Calculated properties

triclinic HgGaAlSe$_{3}$Te in P1
functional: SevenNet-l3i5 (machine-learned potential)
volume per atom: 28.9 Å³ per atom

rhombohedral YIn$_{5}$AlN$_{7}$ in R3m, +2% biaxial strain in the (0001) plane
functional: r2SCAN
volume per atom: 12.7 Å³ per atom

NbRu5C4 in P4/mmm
functional: r2SCAN
volume per atom: 11.0 Å³ per atom

tetragonal NbNi$_{2}$Al in P4/mmm
functional: rSCAN
volume per atom: 12.8 Å³ per atom

MgHg5SeTe5 in P3m1, -0.75% uniaxial strain along [1-100]
functional: r2SCAN
volume per atom: 34.0 Å³ per atom

Zn3Hg2SeTe4 in R3m
functional: PBEsol
volume per atom: 29.4 Å³ per atom

SiSSe in P21/c
functional: LDA
volume per atom: 23.2 Å³ per atom

monoclinic Co$_{2}$Cu$_{3}$NiAl$_{6}$ in Pm, +3% uniaxial strain along [001]
functional: PBEsol
volume per atom: 12.3 Å³ per atom

brannerite-type zinc metavanadate in C2/m
functional: SevenNet-0+D3(BJ) (machine-learned potential)
volume per atom: 11.3 Å³ per atom
expt.: ZnV2O6 (C2): volume = 11.07 Å³/atom (diffraction)

Ni2AuAgSn4 in P2/m
functional: WC
volume per atom: 19.4 Å³ per atom

BaSc2FeO6 in R-3
functional: PBEsol
volume per atom: 13.0 Å³ per atom

trigonal Cs$_{2}$La$_{2}$TeSe$_{3}$ in P3m1, +1% biaxial strain in the (11-20) plane
functional: SevenNet-0+D3(BJ) (machine-learned potential)
volume per atom: 37.4 Å³ per atom

tetragonal MnAu$_{4}$CuGa$_{2}$ in P4/mmm
functional: PBEsol
remark: not the ground state
volume per atom: 15.5 Å³ per atom

tetragonal TiZnBi in I4/mmm
functional: r2SCAN
volume per atom: 20.4 Å³ per atom

rhombohedral CdB$_{2}$GeO$_{6}$ in R$\bar{3}$
functional: PBEsol
volume per atom: 9.7 Å³ per atom

Ga2Te2S3 in C2/m
functional: r2SCAN+rVV10
volume per atom: 25.7 Å³ per atom

SrMnP in P4/nmm, at 4.5 GPa
functional: HSE06
remark: doubtful: the cell isn't fully relaxed
volume per atom: 20.8 Å³ per atom

Sr3Ir2CrO9 in Cmcm
functional: PBE+U
volume per atom: 12.9 Å³ per atom

orthorhombic Sc$_{5}$In$_{3}$ in Cmmm
functional: PBEsol
volume per atom: 22.1 Å³ per atom

ScTiP2 in R-3m
functional: MACE-MPA-0 (machine-learned potential)
volume per atom: 16.7 Å³ per atom

orthorhombic Cs$_{2}$TlBr$_{3}$ in Immm
functional: r2SCAN
volume per atom: 44.7 Å³ per atom

rhombohedral Nb$_{6}$Au$_{7}$ in R$\bar{3}$m
functional: r2SCAN
volume per atom: 17.9 Å³ per atom

La2Ru2Al2C in C2/m
functional: PET-OMat-S (machine-learned potential)
volume per atom: 20.3 Å³ per atom

AgSbS16F6 in C2/c, at 1 GPa
functional: r2SCAN+D3(BJ)-ATM
volume per atom: 20.3 Å³ per atom
expt.: AgSbS16F6 (C2/c) at ambient pressure: volume = 21.92 Å³/atom (diffraction)